Computed values

dimanganese boride (Mn₂B) in I4/mcm, +3% uniaxial strain along [100], other dimensions held | GGA-PBEsol | average DOS within approximately ±0.2 eV of the Fermi level: 0.812 states/eV per atom | E_strain: 12.00 meV per atom | uniaxial stress σ (positive in tension): 15.42 GPa
Ni₂PdAl in P4/mmm, on the lattice of PdPt2Al | OFR2 | average DOS within approximately ±0.2 eV of the Fermi level: 0.840 states/eV per atom | ⟨vF⟩: 2.554 10⁵ m/s | spin polarization near EF: -66.80 % | maximum site-projected spin moment: 0.409 Bohr magnetons
Pb₃Zn₂S₅ in I-4m2 | MS-PBEl | electron band mass: 1.09 mₑ
C₁₄H₁₂O₈S₄ in P-1 | rVV10 | average volume per atom: 11 Å³ per atom [experimental value: volume = 11.43 Å³/atom (100 K, diffraction)]